Q: What does DFT (r2SCAN) give for Cu1 Na1 O2 (P4/mmm, No. 123)?
A: The volume per atom is 11.1 A^3/atom.
Measurements on Cu1 Na1 O2 (C2/m) find a volume of 11.45 Å³/atom (diffraction).

Q: What does DFT-PBEsol give for In1 O4 Sr1 V1 (I4mm, No. 107)?
A: The volume per atom is 12.9 A^3/atom.

Q: What does DFT-PBEsol give for YSc4In2N7 (R3m)?
A: The volume per atom is 12.0 A^3/atom.

Q: What does DFT-PBEsol give for ordered Sn₀.₃₇₅Si₀.₁₂₅Ge₀.₅ (Cm, No. 8)?
A: The volume per atom is 26.8 A^3/atom.

Task: estimate the r2SCAN+D3(BJ) result for Bi2 Cl1 I1 O2 (Pmn2₁, No. 31).
Answer: volume per atom 22.8 A^3/atom

Q: What does DFT-PBEsol give for Pt3 Ru5 (P6̄m2, No. 187)?
A: The volume per atom is 14.0 A^3/atom.

Task: estimate the SevenNet-0 (machine-learned potential) result for Bi1 Fe2 La1 O6 (R3, No. 146) (ε_biax = -1% in the (0001) plane).
Answer: volume per atom 12.6 A^3/atom

Q: What does PET-MAD-S 1.6 (machine-learned potential) give for GaAlN2 (R3m) (+2% biaxial strain in the (11-20) plane)?
A: The volume per atom is 11.3 A^3/atom.

Task: estimate the SCAN result for As1 Ga2 N1 (P4̄m2, No. 115).
Answer: volume per atom 16.4 A^3/atom

Task: estimate the EAM (force field) result for Co5 Fe2 Ni1 (P4/mmm, No. 123) ([001] axis strained uniaxially by +1%).
Answer: volume per atom 11.2 A^3/atom

Q: What does MACE-MPA-0 (machine-learned potential) give for TiC (P63mc)?
A: The volume per atom is 11.4 A^3/atom.
In the lab, TiC (Fm-3m) shows a volume of 10.13 Å³/atom (diffraction).

Task: estimate the DFT-PBEsol result for B1 In4 P3 Sb2 (R3m, No. 160).
Answer: volume per atom 26.0 A^3/atom

Q: What does Stillinger-Weber (force field) give for Cd2SeTe (P-4m2)?
A: The volume per atom is 30.7 A^3/atom.

Task: estimate the LAK result for fcc Rh (external pressure of 9 GPa).
Answer: volume per atom 14.0 A^3/atom
In the lab, Rh (Fm-3m) at ambient pressure shows a volume of 13.75 Å³/atom (diffraction).

Task: estimate the PET-OMat-S+D3(BJ) (machine-learned potential) result for S3 Sb2 (C2/m, No. 12).
Answer: volume per atom 23.9 A^3/atom
Measurements on S3 Sb2 (Pnma) find a volume of 24.38 Å³/atom (293 K, diffraction).

Q: What does DFT-PBEsol give for As2 Ca1 Mg2 (P3̄m1, No. 164)?
A: The volume per atom is 22.9 A^3/atom.
Experimentally, As2 Ca1 Mg2 (P-3m1) has a volume of 23.26 Å³/atom (diffraction).

Task: estimate the DFT-PBE result for CaPbTi2O6 (I-42m).
Answer: volume per atom 12.0 A^3/atom

Q: What does GFN1-xTB (tight binding) give for S6 Se2 W3 Zr1 (Imm2, No. 44)?
A: The volume per atom is 18.4 A^3/atom.

Q: What does TPSS give for Ce1 Hf1 (R3̄m, No. 166)?
A: The volume per atom is 24.2 A^3/atom.

Task: estimate the LAK result for Ca2TiSiO6 (P4/mmm) (+1% uniaxial strain along [110]).
Answer: volume per atom 10.6 A^3/atom
When unstrained Ca2TiSiO6 (Fm-3m) is measured, the volume is 10.17 Å³/atom (diffraction).

Q: What does DFT (r2SCAN) give for Ba1 Nb1 O6 Pb1 Zr1 (P4mm, No. 99) (external pressure of 5 GPa)?
A: The volume per atom is 13.7 A^3/atom.

Q: What does MACE-MPA-0 (machine-learned potential) give for In2AlP3 (P3m1)?
A: The volume per atom is 24.5 A^3/atom.

Task: estimate the DFT (r2SCAN) result for anticotunnite Cs₂Se (initial space group P21/c).
Answer: volume per atom 44.9 A^3/atom

Q: What does revPBE give for cubic perovskite BaZrO₃ ([111] axis strained uniaxially by -2.4%)?
A: The volume per atom is 15.2 A^3/atom.
In the lab, unstrained BaZrO3 (Pm-3m) shows a volume of 14.73 Å³/atom (diffraction).